Simulation summary

When B3Al5As3Bi5 in R3m is calculated with r2SCAN meta-GGA, the mean atomic volume is 24.6 Å³/atom.
When Cd4ZnHgSe5Te in Cm, #8 is calculated with HSE06 hybrid DFT, the mean atomic volume is 29.1 Å³/atom.
When WMo10 in C2/m, #12 is calculated with r2SCAN meta-GGA, the mean atomic volume is 15.7 Å³/atom.
We ran TPSS on GaAl3P3Bi in R3m, #160 and found that its mean atomic volume is 23.2 Å³/atom.
When Co4Au5 in I4/mmm, #139 (ISPIN = 1) is calculated with DFT (PBEsol), the mean atomic volume is 14.0 Å³/atom.
We ran r2SCAN meta-GGA on MoNbC2 in P-6m2, #187 (under 5 GPa pressure) and found that its mean atomic volume is 10.5 Å³/atom.
We ran PET-OMat-S (machine-learned potential) on TiRh4Al5 in P4/mmm (-0.75% biaxial strain in the (001) plane) and found that its mean atomic volume is 14.0 Å³/atom.
Experiment gives unstrained GeS2 (I-42d) a volume of 22.88 Å³/atom (diffraction). When germanium disulphide (GeS2) in I-42d, #122 (-3% uniaxial deformation along [001]) is calculated with DFT (PBEsol), the mean atomic volume is 23.6 Å³/atom.